Calculated properties

Mg2Sn2As3P (C2) by full matrix elements in PBEsol, on HSE06's bands → hole mobility μ_h (full matrix elements) 210 cm² V⁻¹ s⁻¹
Li5Ni3Ti2O10 (#2) by r2SCAN+U → mean free path at which the normalized cumulative κ_ph reaches 0.5 at 300 K in r²SCAN+U BTE calculations 31.5 nm, four-phonon contribution to the total scattering rate of heat-carrying phonons at 300 K (BTE, r2SCAN+U) 7.9 %
m-zirconia by DFT (r2SCAN) → mass per unit volume 5.78 g/cm³, ΔE vs. competing phases -364 meV/atom, E_coh 7.53 eV per atom; vs measured: density 5.73 g/cm³ (monoclinic, free from Hf), cohesive energy 7.59 eV per atom (atomization enthalpy at 298 K, from measured heats, thermochemical cycle)
sinoite (disilicon dinitride oxide) by BSE on r2SCAN → X-ray linear dichroism (XLD) at the nitrogen K edge 2.91 Mb, Bethe-Salpeter exciton binding energy E_b of the first N 1s absorption peak 0.0 eV
Cr2TcS4 (#12) by hybrid DFT (HSE06) → theoretical E_g (direct) 0.85 eV
MgZr2O5 (#63) by r2SCAN with the gap of HSE06, with independent particles → largest principal static electronic refractive index n(0) 1.93, E_0 (Wemple-DiDomenico model) 10.2 eV
Tl2MnSnTe4 (#121) by PBEsol+U, on the structure from r2SCAN, of the electrons alone, at long wavelengths → refractive index 3.600, double refraction 0.097
Hf2TiN2 (#12) by anisotropic Eliashberg theory in r2SCAN → anisotropic Eliashberg T_c (r2SCAN) 1.0 K
CuHg2AlS4 (I-4), temperature: 300, mass of: Hg, mass: 65.0 by Boltzmann equation in r2SCAN, with Hg's mass set to 65 → coherence fraction κ_C/(κ_P + κ_C) at 300 K from r2SCAN BTE calculations with one element's mass modified 9.79 %, r2SCAN BTE 4ph share of heat-carrying phonon scattering at T = 300 K with mass substitution on one element 31.2 %, phonon MFP at 50% κ_L accumulation at 300 K from the r2SCAN BTE with the atomic mass of one element modified 72.5 nm, BTE-calculated LTC along the a axis at 300 K using r2SCAN with one element assigned a different mass 1.64 W/(m·K), κ_l,b (300 K, BTE, r2SCAN, mass substitution on one element) 1.64 W/(m·K), c-axis lattice thermal conductivity at 300 K from the Boltzmann transport equation in r2SCAN with the atomic mass of one element altered 1.87 W/(m·K)
Rb2HgSnTe4 (#121) by r2SCAN+rVV10 → maximum directional lattice thermal conductivity at 300 K from the Boltzmann transport equation with r2SCAN 0.95 W/(m·K)
MgGa2SnN4 (#7), temperature: 300 by Boltzmann equation in r2SCAN+rVV10 → average lattice thermal conductivity at 300 K from the Boltzmann transport equation with r2SCAN 60.22 W/(m·K), lowest principal lattice thermal conductivity at 300 K from the phonon Boltzmann equation with r2SCAN force constants 56.17 W/(m·K), ratio of maximum to minimum directional lattice thermal conductivity at 300 K from the Boltzmann transport equation with the r2SCAN functional 1.13, average frequency-normalised phonon linewidth at 300 K (Boltzmann transport, r2SCAN) 0.37 %, Wigner coherence term as a fraction of the total lattice thermal conductivity at 300 K (r2SCAN, Boltzmann transport) 0.21 %
Nb2BN (Cmcm) by isotropic Eliashberg theory in PBEsol → isotropic Migdal–Eliashberg critical temperature 1.7 K
Ba(BF4)F (P21/m) by DFT (r2SCAN) → atomic volume 13.6 Å³/atom
Sc4S3 (Cmmm) by DFT (r2SCAN) → net magnetization 0.00 μ_B/atom
CdGa4Sb4Se (#44) by r2SCAN with spin-orbit coupling → CB-edge spin splitting Δ_c from r2SCAN 29 meV, coefficient of the k-linear term in the conduction-band-edge spin splitting calculated with r2SCAN 3.02 eV Å, Rashba contribution to the spin texture at the conduction band edge (r2SCAN) 67 %, fraction of the CBM spin texture along a single axis (r2SCAN) 97 %, overall proportion of CBM spin polarization along one axis from r2SCAN 96 %, valley splitting Δ_v of the valence band edge at the r²SCAN level 0.000 meV
BaRuO4 (#88) by hybrid DFT (HSE06) → theoretical E_g (direct) 2.36 eV
HfTi2 (P6/mmm) by DFT (r2SCAN) → mass per unit volume 7.94 g/cm³, ΔE vs. competing phases -19 meV/atom, E_coh 5.28 eV per atom, electronic density of states at the Fermi level N(E_F) 0.57 per eV per atom
scandium carbodiimide (#167) by DFT (r2SCAN) → net magnetization 0.00 μ_B/atom
strontium gallate (#14) by hybrid DFT (HSE06) → atomic volume 14.5 Å³/atom; vs measured: volume 14.42 Å³/atom (diffraction)
Ag3FeV2O8 (#15) by hybrid DFT (HSE06) → theoretical E_g (direct) 3.05 eV, mass per unit volume 5.52 g/cm³, ΔE vs. competing phases 3 meV/atom
Zn2GeSe4 (I-42m) by DD-r2SCANH with spin-orbit coupling → theoretical energy band gap 2.72 eV
LiZnP (F-43m) by HSEsol → theoretical E_g (direct) 2.57 eV, mass per unit volume 3.75 g/cm³, ΔE vs. competing phases -132 meV/atom
Ti3SiO8 (#215), temperature: 300, grain: 20 by DFT-PBEsol → κ_L along the c axis at 300 K from the phonon BTE with PBEsol 3.82 W/(m·K)
Y2MgS3 (P-3m1) by phonons alone in r2SCAN, at 300 K → electron λ_mfp (300 K, r2SCAN, any SOC correction applied) 5.5 nm, phonon-limited electrical resistivity at 300 K (r2SCAN, including any spin-orbit correction) 54.62 μΩ-cm